VCr2BaO6 (space group Cmc21, No. 36), temperature: 300
functional: r2SCAN+U
remark: without scattering by spins
directionally averaged isotopically pure lattice thermal conductivity κ_lat at 300 K from the Boltzmann transport equation with r²SCAN+U: 8.46 W m⁻¹ K⁻¹

BiPtCa (space group F-43m, No. 216)
functional: r²SCAN
mean atomic volume: 25.7 A^3/atom

Ta3TmB8 (space group P6/mmm, No. 191)
functional: r2SCAN with the coupling to phonons
r2SCAN Sommerfeld coefficient: 8.26 mJ/(mol K²)

In2Be2Si2O7 (space group Pc, No. 7)
functional: HSE06
computed smallest direct band-gap energy E_g,dir: 3.37 eV
bandgap calculated with spin–orbit coupling (SOC): 2.93 eV

TaHfAs2 (space group P-6m2, No. 187)
functional: r2SCAN+rVV10
mean atomic volume: 18.4 A^3/atom

PdGe2O6 (space group P-31m, No. 162)
functional: HSE06
computed smallest direct band-gap energy E_g,dir: 2.04 eV
volumetric mass density: 6.74 g cm⁻³
energy relative to the most stable decomposition products: 145 meV/atom

ordered Sr1.5Ca1.5Sn0.5Ge0.5S4 (space group R3m, No. 160)
functional: r2SCAN+rVV10
bulk modulus B: 51 GPa

GeO2 (space group Pbcn, No. 60)
functional: r²SCAN
bulk modulus B: 250 GPa
experiment: GeO2 (P42/mnm): bulk modulus 247 GPa (powder, diamond-anvil X-ray diffraction)

ordered GaSb0.5P0.5 (space group I-42d, No. 122), temperature: 900, bands: hse06, carriers: electrons, doping: 19
functional: perturbation theory (r2SCAN)
high-frequency dielectric constant used as input to AMSET: 12.3

ordered Cd0.5Zn0.5Br2 (space group I41cd, No. 110)
functional: r²SCAN
volumetric mass density: 4.16 g cm⁻³
energy relative to the most stable decomposition products: 35 meV/atom
cohesive energy per atom: 2.33 eV atom⁻¹

GaCu3S4 (space group I-42m, No. 121), element: S, hole: whole
functional: r2SCAN, with a whole hole
first inflection point of the S K-edge with a full core hole: 2469.0 eV
photon energy of the first S K-edge NEXAFS peak (FCH): 2469.6 eV
X-ray absorption cross section at the first maximum of the sulfur K edge in the full-core-hole approximation: 0.033 Mb
energy of the strongest S K-edge peak (full core hole): 2475.6 eV

IOF5 (space group I4, No. 79)
functional: HSE06+D3
mean atomic volume: 17.0 A^3/atom

BF15C2Se(011) (space group P1, No. 1)
functional: r2SCAN+D4
surface energy σ: 0.08 J m⁻²

IrRh4Sr2B4 (space group Fmmm, No. 69)
functional: r²SCAN
E_f: -0.65 eV atom⁻¹

Li2MgNb4O8 (space group R-3m)
functional: HSE06
mean atomic volume: 10.6 A^3/atom

ZrSe2O6 (space group R-3, No. 148)
functional: r2SCAN+rVV10
mean atomic volume: 16.2 A^3/atom